DFT results

ZnCr2O4 in I4_1/amd
functional: rigid-ion Morse (force field)
remark: doubtful; without LO-TO splitting
highest optical phonon frequency at Γ: 846 cm⁻¹
measured: ZnCr2O4 (cubic spinel, Fd-3m): highest zone-centre phonon 688 cm⁻¹ (single crystal, 300 K, Raman scattering)